Computed values

crystal & space group & system & method & remark & result & lab value \\
\hline
Zr$_3$Co$_2$Ni$_2$Si$_5$ & Pmm2, No. 25 & Fe substituting for Co (next to 6 Si and 2 Zr), 1 in 4 & PBE & - & unit-cell edge length a 4.026 Å; lattice parameter b 4.061 Å; c-axis length 11.56 Å; mean distance between the dopant and its 8 nearest neighbours 2.519 Å; ΔV$_{atom}$/V$_{atom}$ 0.079 % & - \\
KS & P$\bar{6}$2m, No. 189 & - & SevenNet-l3i5 (machine-learned potential) & - & formation energy from the elements -0.96 eV per atom & formation enthalpy = -432 kJ/mol for K2S2 (powder, 298.15 K, National Bureau of Standards selected value from evaluated thermochemical measurements) \\
CdI2-type MgI$_2$ & - & 2D sheet, 3 layers & r²SCAN+D3(BJ) & - & m$_e$* 0.40 m_e & - \\
Cd$_2$HgSeTe$_2$ & P3m1, No. 156 & - & PET-OMat-S+D3(BJ) (machine-learned potential) & - & arithmetic mean of the Voigt and Reuss shear moduli 11.75 GPa; Young's modulus E in the Hill approximation 32.19 GPa; elastic stiffness coefficient c$_{11}$ 61.48 GPa; elastic stiffness coefficient c$_{12}$ 33.02 GPa; elastic stiffness coefficient c$_{13}$ 28.76 GPa; elastic stiffness coefficient c$_{33}$ 67.45 GPa & - \\
β-NiAs$_2$ & - & (010) surface plane, 8.6 Å film & PBE & - & γ$_{surf}$ 0.92 J m-2 & - \\
MoFeP & Pnma, No. 62 & - & MACE-MPA-0 (machine-learned potential) & - & formation energy from the elements -0.62 eV per atom & - \\
MnP-type CrP & - & (010) surface plane, 9.1 Å film & MACE-MPA-0 (machine-learned potential) & - & γ$_{surf}$ 1.93 J m-2 & - \\
HfZrS4 & P-3m1 & I substituting for S (site 3 of 4), 1 in 24 & r2SCAN & doubtful: the moment doesn't fit the electron count, so bands are partly filled on this k-mesh & total magnetic moment per cell 0.625 μ_B; highest spin moment of any atom 0.091 μ_B & - \\
Mg3CdO4 & C2/m & (010) surface, 6.2 Å film & PBE & - & γ$_{surf}$ 1.64 J m-2 & - \\
TaNb2N3 & R32 & neutral Ta vacancy, under -1% of biaxial strain in the (0001) plane, 24-atom cell, from the pure elements & PBEsol & - & defect formation energy 3.84 eV & - \\
Bi2Sb2S3Se3 & Cm & neutral Se vacancy (site 2 of 3), 30-atom cell, from the pure elements & SevenNet-0+D3(BJ) (machine-learned potential) & - & defect formation energy 1.34 eV & - \\
GaB$_5$Sb$_5$As & Cm, No. 8 & - & MACE-MPA-0 (machine-learned potential) & - & arithmetic mean of the Voigt and Reuss shear moduli 41.47 GPa; Young's modulus E in the Hill approximation 109.1 GPa; maximum phonon frequency at Γ (simulation cell) 466.6 cm⁻¹; E$_{mix}$ (ref. GaB$_5$As$_6$ and GaB$_5$Sb$_6$, both Cm) 20.81 meV per atom; Poisson's ratio (Voigt–Reuss–Hill average) 0.316; Vickers hardness (empirical model) 6.263 GPa & - \\
PtPdSe2S2 & P21/c & - & PBE & - & m$_e$* 0.62 m_e & - \\
KYS$_2$ & R$\bar{3}$m, No. 166 & (11$\bar{2}$0) surface plane, 6.1 Å film & revPBE & - & VBM depth below vacuum 4.16 eV & - \\
YScPt$_2$Bi$_2$ & P$\bar{4}$m2, No. 115 & - & PW91 & - & maximum phonon frequency at Γ (simulation cell) 204.2 cm⁻¹; E$_{mix}$ (ref. YPtBi and ScPtBi, both F$\bar{4}$3m) 8.691 meV per atom & - \\
BiP & R3m, No. 160 & (11$\bar{2}$0) surface plane, 8.1 Å film & PW91 & - & work function 3.97 eV & - \\
AlBSb$_2$ & R3m, No. 160 & - & WC & - & density of states N(E) averaged over approximately E$_F$ ± 0.2 eV 0.054 states/eV per atom & - \\
CoCu$_4$ & C2/m, No. 12 & (100) surface plane, 7.3 Å film & PBEsol & - & work function 4.77 eV & - \\
Mg$_4$Sb$_2$O & I4/mmm, No. 139 & (001) surface plane, 7.2 Å film & HSEsol & - & calculated bandgap energy 0.00 eV & - \\
HfZrS$_2$Se$_2$ & P2/m, No. 10 & 2D sheet, 2 layers & GLLB-SC & - & m$_e$* 0.42 m_e & - \\
WMoTe2Se2 & - & sheet & rev-vdW-DF2 & - & VBM depth below vacuum 5.12 eV & - \\
Ti$_2$SiGe & C2/m, No. 12 & (100) surface plane, 8.7 Å film & SCAN & - & calculated bandgap energy 0.00 eV & - \\
rock-salt NbC & - & (001) surface plane, 11.1 Å film & PET-OMAD-S (machine-learned potential) & - & γ$_{surf}$ 1.45 J m-2 & NbC (Fm-3m): mean surface energy = 2.35 J/m² \\
Ti3Mo4 & C2/m & - & PET-OMat-S (machine-learned potential) & without LO-TO splitting & ω$_{max}$(Γ) 252 cm⁻¹ & - \\